First-principles data

- Bi2Sb2Se3Te3 (Cm, monoclinic), -2% strain applied along the [010] axis: PBE+D3(BJ) volume per atom 30 A^3/atom
- InGaP2 (Pmn2_1, orthorhombic), Pm ordered phase, 50% dissimilar pairs: PBE volume per atom 24 A^3/atom
- Fe6Co5Pt (Pmmm, orthorhombic): EAM (force field) volume per atom 11 A^3/atom
- AlCu (Pm-3m), started as CsCl type: WC volume per atom 13 A^3/atom [lab value: AlCu (C2/m): volume = 14.03 Å³/atom (diffraction)]
- Hf2ZrSnSe8 (I-42m, tetragonal): r2SCAN volume per atom 24 A^3/atom
- Ge4SSe3 (Pmm2, orthorhombic): rev-vdW-DF2 volume per atom 22 A^3/atom
- PbGeSi14 (P-42m), -0.8% uniaxial strain along [001]: PET-MAD-S 1.6 (machine-learned potential) volume per atom 21 A^3/atom
- PbZrCSe (R3m, rhombohedral): LDA volume per atom 22 A^3/atom
- rhombohedral LaAlO3 (R-3c, rhombohedral): r2SCAN volume per atom 11 A^3/atom [lab value: volume = 11.05 Å³/atom (diffraction)]
- rock salt VN: CHGNet 0.3.0 (machine-learned potential) volume per atom 9 A^3/atom [lab value: volume = 8.79 Å³/atom (diffraction)]
- Ba2ZrTiO6 (P4/mmm), started as P4mm: PBEsol volume per atom 14 A^3/atom
- Cd4ZnTe5 (Imm2, orthorhombic), -4.5% equibiaxial strain in (001): Stillinger-Weber (force field) volume per atom 31 A^3/atom